Simulation summary

When CsFGeO₃Pb (P6̄m2) is calculated with r²SCAN-L, the atomic volume is 21.2 Å³ per atom.

We ran LAK on nitrogen (N) (P2₁) (at 3 gigapascals) and found that its theoretical lowest direct bandgap is 7.301 eV. When N2 (Pa-3) is measured, the optical gap is 8.5 eV (film, 6 K, VUV absorption).

When NbS₃Se₅Sn₃ (P3m1) is calculated with rev-vdW-DF2, the N(E) within ~0.4 eV of E_F is 0.250 states/eV per atom.

We ran PBE0 on Cs₂HfNa₂Te₄ (C222) and found that its theoretical lowest direct bandgap is 3.603 eV.

When Ni9Al2Si (P4/mmm) (at 3 GPa) is calculated with LDA, the N(E) within ~0.4 eV of E_F is 0.964 states/eV per atom.

We ran GGA-PBEsol on Au2Pd2SnBi (Cmcm) (on the lattice of Au2Cu2SnBi) and found that its N(E) within ~0.4 eV of E_F is 0.448 states/eV per atom.

When ordered Mg₀.₂Cd₀.₄Hg₀.₄Te (I4̄m2) (+2% [001] uniaxial strain) is calculated with HSE, the average Poisson strain is -0.769 %.

We ran r²SCAN+D3(BJ) on ordered In₀.₅Ga₀.₅S₀.₅Te₀.₅ (P3m1) and found that its lattice parameter a is 3.962 Å, its lattice parameter c is 16.70 Å, its ρ is 5.034 g/cm3 and its mean nearest-neighbour distance is 2.574 Å.